Computed values

| crystal | space group | case | functional | remark | ΔH_f [eV per atom] | experiment |
|---|---|---|---|---|---|---|
| Hf2B3 | Cmcm | - | r2SCAN+rVV10 | - | -0.99 | - |
| W2Mo2Se3Te5 | Cm | - | LDA | doubtful: it includes the strain energy of another functional's geometry | -0.35 | - |
| Cu5Zn4Sn | P4/mmm | - | PET-OMAD-S (machine-learned potential) | - | -0.04 | - |
| Ba2LiAuIn4 | Amm2 | - | PET-OMat-S (machine-learned potential) | - | -0.46 | - |
| Pt2TaS6 | C2/m | - | rVV10 | - | -0.61 | - |
| Zr5AlC2 | P-6m2 | - | optB88-vdW | doubtful: it includes the strain energy of another functional's geometry | -0.63 | - |
| Cs2MgPbP2 | P-4m2 | - | rSCAN | doubtful: it includes the strain energy of another functional's geometry | -0.40 | - |
| Co2Ni3Pt5Cu6 | P1 | ordered, space group P1, 62% unlike pairs | PBEsol | - | -0.02 | - |
| Ba3CaIr2O8 | P-3m1 | - | LDA | doubtful: it includes the strain energy of another functional's geometry | -2.12 | - |
| In4NPAs2 | P-4m2 | - | MACE-MPA-0 (machine-learned potential) | - | -0.07 | - |
| C2H6Zn | P21/c | - | AM05 | doubtful: it includes the strain energy of another functional's geometry | -0.02 | - |
| MgBiF6 | C2/m | - | MS-PBEl | doubtful: it includes the strain energy of another functional's geometry | -2.34 | - |
| C4H6 | C2/m | - | PBEsol+D3(BJ) | doubtful: it includes the strain energy of another functional's geometry | 0.07 | - |
| InSb | P-6m2 | - | TPSS | - | 0.07 | InSb (F-43m): formation enthalpy -30.5 kJ/mol |
| ScS2 | C2/m | - | r2SCAN+D3(BJ) | - | -1.89 | - |
| CaAsP | Pna21 | - | r2SCAN | - | -0.74 | - |
| Li2HgSiS3Se | Cm | ordered, space group Cm, 50% unlike pairs | vdW-DF-C09 | doubtful: it includes the strain energy of another functional's geometry | -0.94 | - |
| Sn2VTe4 | P-1 | - | r2SCAN | - | -0.30 | - |
| ZrWCrC | P-6m2 | - | MS0 | doubtful: it includes the strain energy of another functional's geometry | 0.23 | - |
| YTaN2O | P3221 | - | PBEsol | - | -2.02 | - |
| MgCdZn2O4 | Cmmm | - | vdW-DF-cx | doubtful: it includes the strain energy of another functional's geometry | -1.77 | - |
| Nb3Si4C7 | R3m | - | SevenNet-0 (machine-learned potential) | - | -0.11 | - |
| SrAg3 | Pmmn | - | r2SCAN | - | -0.18 | - |
| HfFe2 | Fd-3m | - | r2SCAN | - | -0.26 | - |
| Li3LaAs2 | P-3m1 | - | r2SCAN | - | -1.21 | - |
| WSe3 | P4/mbm | - | r2SCAN+rVV10 | doubtful: it includes the strain energy of another functional's geometry | 0.01 | - |
| Co2Ag2Ir3 | Cm | - | LDA | doubtful: it includes the strain energy of another functional's geometry | 0.30 | - |
| Sn4ZnSe2Te3 | R3m | - | PBEsol | - | -0.31 | - |
| Ge5Si5C2 | Cm | - | MS-PBEl | doubtful: it includes the strain energy of another functional's geometry | 0.36 | - |
| CrNi2 | Pnma | - | r2SCAN | - | 0.16 | - |
| Ba2BiNbO6 | C2/m | - | PBEsol | - | -2.60 | - |
| Ti2SiMoC4 | P3m1 | - | TPSS | doubtful: it includes the strain energy of another functional's geometry | -0.01 | - |